First-principles data

optB86b-vdW run on GeSi2As3 (C2/m, No. 12) finished: volume per atom = 22.9 Å³/atom
the study of adsorption in the RPA (on RPBE's orbitals and structures) run on MgRh2Ge (Fm-3m, No. 225), (110) slab finished: energy of on-top CO relative to the most favourable alternative site in the random-phase approximation = -0.20 eV
r²SCAN run on PrTa3O9 (P2_1/m, No. 11) finished: ΔHf = -3.30 eV/atom
HSE06 run on Ba3Sc2WO9 (P-3m1) finished: calculated smallest direct band-gap energy Eg,dir = 3.96 eV
an optimally tuned hybrid (PBE-based) run on Pb2GeS4 (P2_1/c, No. 14) finished: tuned short-range Fock exchange fraction α = 25.0 %, Wannier spread Ω of the orbital used for tuning = 2.87 Å²
r²SCAN run on V(SH)S (Pm, No. 6) finished: volume per atom = 16.0 Å³/atom
r²SCANh run on Ag3PTe4 (Pmn21) finished: calculated electronic band gap = 0.72 eV
r²SCAN run on Mo2NiAs (C2/m, No. 12) finished: bulk modulus B0 = 234 GPa
r²SCAN run on CoGa3 (P4_2/mnm, No. 136), (111) slab, no spin finished: γ_surf = 1.06 J/m²
r²SCAN run on HfNb3C4 (Pm-3m), neutral C vacancy, C-rich finished: defect formation energy = -0.04 eV
r²SCAN run on Pd4ZnAl3 (R-3m, No. 166), (11-20) slab (remark: on (11−20), S next to Al, H to Pd) finished: kinetic barrier to dissociation of surface-bound H2S with the r2SCAN meta-GGA = 0.27 eV, r2SCAN saddle-point energy for H2S dissociation = -0.007 eV
DD-r²SCANH run on siliceous ferrierite (SiO2) (Immm) finished: excess of the smallest direct bandgap over the fundamental bandgap at the DD-r2SCANH level = 0.00 eV
r²SCAN run on GaSiO3 (I4_1/a, No. 88) finished: high-frequency relative permittivity = 2.75, lowest Γ-point optical vibrational wavenumber = -6 cm^-1, ω_max(Γ) with LO–TO splitting = 1181 cm^-1
RPBE run on NiZr2N2 (I4/mmm, No. 139), (110) slab finished: RPBE adsorption energy of N = -0.76 eV
r²SCAN+rVV10 run on Ba2CuGa (R3m, No. 160) finished: bulk modulus B0 = 15 GPa
r²SCAN run on Sr2RuNbO6 (I4/m, No. 87), (001) slab (remark: perhaps lowered by a distortion) finished: γ_surf = 1.35 J/m²
r²SCAN0 run on Ca7Cd(O2)8 (P1, No. 1) finished: magnetization M = 0.00 μB/atom
r²SCAN+rVV10 run on rock salt EuO finished: volume per atom = 15.8 Å³/atom [experiment: volume 17.01 Å³/atom (diffraction)]
r²SCAN run on Y17Zr6WO36 (P1, No. 1) (remark: the magnetic order is undecided) finished: largest site-resolved magnetic moment = 0.40 Bohr magnetons, magnetic polarization J = 0.01 T, energy of the lowest non-ferromagnetic order relative to the ferromagnetic state = 0.0 meV per magnetic atom
r²SCAN run on YAlC (Cmcm, No. 63) finished: G = 74 GPa, Young modulus = 181 GPa
r²SCAN+U run on Ca24Co5GaO36 (P-3, No. 147) (remark: the magnetic order is undecided) finished: magnetization M = 0.09 μB/atom
r²SCAN run on Hf2PbC MAX phase, (0001) slab finished: Ead of H using r²SCAN = -1.58 eV
r²SCAN run on La2ZnO4 (Pnma, No. 62) finished: self-trapped hole (STH) level above Ev = 1.39 eV, EST(h⁺) = 0.57 eV
r²SCAN run on AuCu3-type YPd3, (110) slab finished: WF = 4.02 eV
r²SCAN+U+rVV10 run on MnV2O5 (Cmcm), (010) surface finished: γ_surf = 0.89 J/m²
r²SCAN run on Cu3InTe4 (P-4m2, No. 115) finished: G = 15 GPa, Young modulus = 41 GPa
r²SCAN run on La2Ti3O9 (C2/m, No. 12), (010) slab finished: γ_surf = 1.33 J/m²
an estimate of Ce³⁺'s light (PBEsol ΔSCF and a learned potential's force constants, scaled to measurement) run on Sr3B2S6 (C2/c) finished: estimated Ce³⁺ 5d→4f emission energy = 2.44 eV
r²SCAN+rVV10 run on CoHF3 (P2_1/c, No. 14) finished: bulk modulus B0 = 53 GPa
r²SCAN run on PrNiBi2 (P4/nmm, No. 129), (101) slab, no spin finished: WF = 4.21 eV
r²SCAN run on Zr3In2N (P4_132, No. 213), (110) slab finished: γ_surf = 1.33 J/m²
r²SCAN run on SrLaZnRuO6 (P2_1, No. 4), V_O⁰ center finished: vacancy-induced change in total magnetic moment = 0.30 Bohr magnetons